Simulation summary

Within SG4, PdSe2 in Pa-3 is found to have an atomic volume of 19 Å³ per atom. Experiment gives PdSe2 (Pbca) a volume of 21.20 Å³/atom (diffraction).